| crystal | space group | case | theory | remark | result | expt. |
|---|---|---|---|---|---|---|
| LiCrS₂ | P3̄m1 | - | DFT-PBEsol | not the ground state | highest spin moment of any atom 2.849 μ_B; magnetocrystalline anisotropy energy (positive for an easy axis) -0.004 meV/atom; magnetocrystalline anisotropy energy density (positive for an easy axis) -0.045 MJ/m³; element-resolved orbital moment for the most magnetic element -0.018 μ_B | ordered moment = 2.26 μB (powder, for Cr, neutron diffraction) |
| CdZn₄SeTe₄ | Imm2 | - | SevenNet-l3i5 (machine-learned potential) | - | G_H 18.14 GPa; VRH-averaged elastic modulus E 47.92 GPa; Hill-averaged Poisson ratio 0.321; polycrystalline longitudinal sound velocity 3.567 km/s; polycrystalline transverse sound velocity 1.831 km/s; Debye temperature from elastic constants 197.4 K | - |
| wolfram (W) | Im3̄m | - | DFT (LDA) | - | mean Fermi speed 8.019 10⁵ m/s | - |
| InTeO₃H | P1̄ | - | DFT-r2SCAN | - | directionally averaged hole effective mass (harmonic mean) 1.374 m_0; optical transition energy (median) 6.899 eV | - |
| Au₂In | Pnma | on the lattice of Pd2In | optPBE-vdW | - | density of electronic states g(E) within roughly 0.4 eV on either side of the Fermi level 0.270 states/eV per atom | - |
| rocksalt vanadium(III) nitride | Fm3̄m | - | DFT-r2SCAN | - | density of electronic states g(E) within roughly 0.2 eV on either side of the Fermi level 0.809 states/eV per atom; mean Fermi speed 4.452 10⁵ m/s | - |
| NaLuTe₂ | R3̄m | - | DFT-PBEsol | - | incompressibility 33 GPa | - |
| C₂₀H₁₄N₂O₈ | P1̄ | at 2 GPa | SevenNet-l3i5+D3(BJ) (machine-learned potential) | doubtful: it relaxed to a cell whose proportions differ from the given one's by over 8% | frequency of the lowest Γ-point optical mode (negative values denote imaginary frequencies) 60.65 cm^-1 | - |
| Sc₄Ga₃Ge | Pmm2 | - | MACE-MPA-0 (machine-learned potential) | - | incompressibility 76 GPa | - |
| Cd₄S₃Se | Pm | +1.5% shear strain between [100] and [001] | DFT-r2SCAN | - | directionally averaged hole effective mass (harmonic mean) 0.381 m_0; energy difference ΔE with respect to the unstrained lattice 0.264 meV/atom; σ_shear 0.213 GPa | - |
| PtCu | C2/m | - | DFT-PBEsol | - | E_form -0.12 eV/atom | - |
| C₅FeO₅ | C2/c | at 2 GPa | HSE06+D3 | doubtful | directionally averaged hole effective mass (harmonic mean) 5.294 m_0 | - |
| Mg₂ZnAs₂ | Ibam | +1.5% uniaxial strain along [001] | DFT-HSE06 | - | calculated band gap 0.17 eV | - |
| tantalum disulphide (TaS₂) | R3̄m | - | HSE06+D3(BJ) | - | calculated band gap 0.00 eV | - |
| SrPbBi₂ | P4/mmm | - | DFT-HSE06 | without LO-TO splitting | highest optical phonon frequency at Γ 121 cm^-1 | - |
| CoNi₅Te₈ | F4̄3m | - | DFT-r2SCAN | - | E_form -0.19 eV/atom | - |
| rubidium chloride (RbCl) | R3m | - | DFT (LDA) | - | directionally averaged hole effective mass (harmonic mean) 1.734 m_0 | - |
| C₂H₄N₂O₂ | P2₁/c | - | CHGNet 0.3.0+D3(BJ) (machine-learned potential) | - | V/N 9.1 Å3/atom | volume = 9.30 Å³/atom (diffraction) |
| Fe2Ir2Pd3 | R3m | - | DFT-PBEsol | - | V/N 13.6 Å3/atom | - |
| Al₂Ti₂O₇ | C2/c | - | HSE06+BSE | - | binding energy E_b of the lowest-energy direct exciton 1.560 eV; lowest optically allowed excitonic transition energy 3.923 eV; n at 589 nm including e–h interaction 2.031 | - |
| CrTiSiC₃ | P3m1 | - | PET-OMat-S (machine-learned potential) | - | frequency of the lowest Γ-point optical mode (negative values denote imaginary frequencies) 107.0 cm^-1 | - |
| cubic perovskite TlNiF₃ | - | - | r²SCAN0 | - | magnetic moment 0.00 μB per atom | TlNiF3 (6H, P63/mmc): saturation moment per atom = 0.084 μB (77 K) |
| In₄SiS₃ | Fmmm | - | DFT (LDA) | - | calculated band gap 0.00 eV | - |
| MnAu8Cu2 | C2/m | +1.5% biaxial strain in the (100) plane | DFT-r2SCAN | - | V/N 16.4 Å3/atom | - |